{"compound": "orthorhombic NdPS", "space_group": "Pnma", "method": "r²SCAN", "volume [Å³/atom]": 22.1}
{"compound": "orthorhombic CaF3Li", "space_group": "Cmcm", "method": "r2SCAN+rVV10", "magnetic moment [μB/atom]": 0.00}
{"compound": "triclinic Ba4O12Si3Ti", "space_group": "P1", "method": "HSE06", "theoretical least direct gap [eV]": 5.76, "density [g/cm³]": 4.38, "energy above competing phases [meV/atom]": 37}
{"compound": "orthorhombic B2Fe2MnNi", "space_group": "Fmm2", "method": "r²SCAN", "density [g/cm³]": 7.42, "cohesive energy [eV/atom]": 5.19, "states at Fermi level [per eV per atom]": 0.528}
{"compound": "trigonal Co2Ga4Li3", "space_group": "P-3m1", "method": "r²SCAN", "density [g/cm³]": 6.09, "energy above competing phases [meV/atom]": 69, "cohesive energy [eV/atom]": 3.06, "states at Fermi level [per eV per atom]": 0.42}
{"compound": "Fe3CrO6", "space_group": "Pc", "system": "transition: Néel", "method": "PBE force theorem, Monte Carlo", "Néel temperature by the force theorem [K]": 1169}
{"compound": "tetragonal GeLuV", "space_group": "I4/mmm", "method": "PBE", "magnetic moment [μB/atom]": 0.09}
{"compound": "tetragonal Fe2MnO4", "space_group": "I-42d", "method": "r2SCAN+U", "volume [Å³/atom]": 12.9, "experiment": "Fe2MnO4 (Fd-3m): volume 10.96 Å³/atom (diffraction)"}
{"compound": "rhombohedral CaMgP2S6", "space_group": "R3", "method": "r²SCAN", "magnetic moment [μB/atom]": 0.00}
{"compound": "Fe3NiBeSi3", "space_group": "R3", "method": "r²SCAN", "theoretical band gap [eV]": 0.00}
{"compound": "cubic Hf2LaNaO6", "space_group": "Fm-3m", "method": "HSE06", "theoretical least direct gap [eV]": 4.67}
{"compound": "tetragonal Cd2InLiTe4", "space_group": "I-42m", "method": "r2SCAN+rVV10", "magnetic moment [μB/atom]": 0.00}
{"compound": "orthorhombic HfP2", "space_group": "Pnma", "method": "r2SCAN+rVV10", "magnetic moment [μB/atom]": 0.00}
{"compound": "rhombohedral CsCu3K2Sb2", "space_group": "R-3m", "method": "r²SCAN", "magnetic moment [μB/atom]": 0.00}
{"compound": "rhombohedral Ca4S2SeTe", "space_group": "R-3m", "method": "r²SCAN", "volume [Å³/atom]": 26.0}
{"compound": "PdClF", "space_group": "P21/c", "method": "r²SCAN", "density [g/cm³]": 4.70, "energy above competing phases [meV/atom]": 64, "cohesive energy [eV/atom]": 3.07}
{"compound": "orthorhombic AuCs2Ge4Tl", "space_group": "Pmmn", "method": "HSE06", "theoretical least direct gap [eV]": 0.60}
{"compound": "orthorhombic Br2Cl3Ta", "space_group": "Pmmn", "method": "rev-vdW-DF2", "theoretical band gap [eV]": 2.69}
{"compound": "triclinic F4KMn", "space_group": "P-1", "method": "PBE", "volume [Å³/atom]": 17.8, "experiment": "F4KMn (P21/c): volume 14.23 Å³/atom (diffraction)"}
{"compound": "Li3MnPS", "space_group": "P4/nmm", "system": "transition: Néel", "method": "r2SCAN+rVV10 fit to orders, Monte Carlo", "Néel temperature by the fit to orders [K]": 514}
{"compound": "orthorhombic CrMgO4", "space_group": "Cmcm", "method": "r²SCAN", "density [g/cm³]": 3.22, "cohesive energy [eV/atom]": 5.04}
{"compound": "trigonal BaLu2Si2", "space_group": "P-3m1", "method": "r²SCAN", "volume [Å³/atom]": 31.9}
{"compound": "RbCaScF6", "space_group": "Ima2", "method": "r²SCAN", "density [g/cm³]": 2.68, "energy above competing phases [meV/atom]": 56, "cohesive energy [eV/atom]": 5.31}
{"compound": "rhombohedral Na4O12Si3Zr2", "space_group": "R-3c", "method": "r²SCAN", "magnetic moment [μB/atom]": 0.00}